Computed values

[HSE06@PBE] MgSnO2 [Pm], neutral Mg-on-Sn antisite (site 1 of 3), 24-atom cell: calculated largest Eg near the Fermi energy = 2.244 eV, calculated HOMO-LUMO energy gap ΔEHL = 2.244 eV
[SevenNet-l3i5 (machine-learned potential)] hexagonal Zr3Pd4Si2 [No. 189] (remark: doubtful: it relaxed to a cell whose proportions differ from the given one's by over 8%): E_f = -0.85 eV atom⁻¹
[r2SCAN meta-GGA] cubic ScN, neutral nitrogen vacancy defect, 32-atom supercell, Sc-rich conditions: formation enthalpy = -0.39 eV
[PET-OMAD-S (machine-learned potential)] 4H-SiC [No. 186]: E_f = -0.27 eV atom⁻¹ [expt.: formation enthalpy = -66.6 kJ/mol (4H)]
[DFT-LDA] Ta3CrSe8, sheet: lattice parameter along the a axis = 3.392 Å, lattice parameter b = 11.60 Å, mean nearest-neighbor separation = 2.494 Å, thickness d from the bottommost to the topmost atom = 3.354 Å, mean bond length at the Se site for 3-fold coordination = 2.533 Å
[PBE+D3(BJ)] monoclinic V2PAsS6 [No. 8], freestanding sheet, 1 monolayer: E_f = -0.49 eV atom⁻¹
[PBE+D3(BJ)] cubic AlSb: bulk modulus K = 55 GPa [expt.: bulk modulus = 58.17 GPa]
[DFT (PBEsol)] monoclinic Ti3Ta2NbC6 [No. 12], (100) facet, film 4.7 angstroms in thickness: workfunction = 4.11 eV
[DFT (PBE)] InGaAlP3 [Cm], neutral Ga vacancy, 36-atom cell (remark: doubtful: the moment doesn't fit the electron count, so bands are partly filled on this k-mesh): total magnetization of the cell = 1.332 μ_B, maximum local spin moment = 0.211 μ_B
[DFT (PBE)] MoSi2, film, in (001) orientation,, t ≈ 8 Å, outermost Si atoms replaced with Ge: workfunction = 4.42 eV
[DFT (PBEsol)] L21 MnNi2Al: lattice parameter along the a axis = 5.713 Å, density = 7.100 g/cc, mean nearest-neighbor separation = 2.474 Å, min. internuclear distance = 2.474 Å [expt.: a = 5.818 Å (powder, X-ray diffraction)]
[r2SCAN meta-GGA] orthorhombic InGa2As3 [No. 44], (010) facet, film 6.2 angstroms in thickness: calculated band-gap energy = 0.45 eV
[DFT (PBE)] hexagonal ordered Ge1.5Si1.5N4 [No. 174], neutral hydrogen interstitial defect, 28-atom host supercell: largest host-atom relaxation distance = 0.600 Å
[r2SCAN meta-GGA] orthorhombic MnFe2Co [No. 44], (010) facet, film 6.0 angstroms in thickness: D(E) averaged from about 0.2 eV below to about 0.2 eV above EF = 0.828 states/eV per atom, spin polarization near the Fermi level = -64.32 %, maximum local spin moment = 3.638 μ_B
[PBE+D3(BJ)] monoclinic ordered Hf0.5Zr0.5S2 [No. 10], freestanding sheet, thickness of 2 layers: cleavage energy Ecl = 0.42 J/m2
[DFT (PBE)] Cu3AgCl4 [P-43m]: density = 4.213 g/cc, mean nearest-neighbor separation = 2.391 Å, lattice parameter along the a axis = 5.578 Å, mean bond length at the Cu site for 4-fold coordination = 2.363 Å, mean bond length at the Ag site for 4-fold coordination = 2.589 Å
[DFT (PBE)] hexagonal GeO2, (0001) facet, film 11.5 angstroms in thickness: electron affinity = 4.98 eV
[DFT (PBEsol)] orthorhombic RbKHgO2 [No. 63]: V/N = 22.7 Å3/atom
[DFT (PBEsol)] tetragonal NbC [No. 139], neutral boron interstitial defect, 32-atom supercell at +1.6% (001) epitaxial strain: largest host-atom relaxation distance = 0.307 Å
[DFT (PBEsol)] monoclinic CoGe [C2/m], (100) surface, 5.6 Å film: D(E) averaged from about 0.2 eV below to about 0.2 eV above EF = 0.797 states/eV per atom
[DFT (PBE)] trigonal CuAlNCl [No. 156]: lattice parameter along the a axis = 3.240 Å, unit cell dimension c = 6.255 Å
[DFT (PBE)] tetragonal Fe3Co2Pt [No. 123]: transverse wave speed cT in a polycrystalline solid = 2.767 km s⁻¹, θD from elastic constants = 399.2 K
[HSE06 hybrid DFT] alpha-cristobalite SiO2, (001) facet, film 7.0 angstroms in thickness: calculated direct band gap = 5.263 eV [expt.: bulk SiO2 (P42/mnm): optical gap = 8.75 eV (single crystal, 290 K, optical absorption threshold)]
[MACE-MPA-0 (machine-learned potential)] tetragonal NiCuAl2 [No. 123], (110) facet, film 4.1 angstroms in thickness: γ_surf = 1.29 J/m2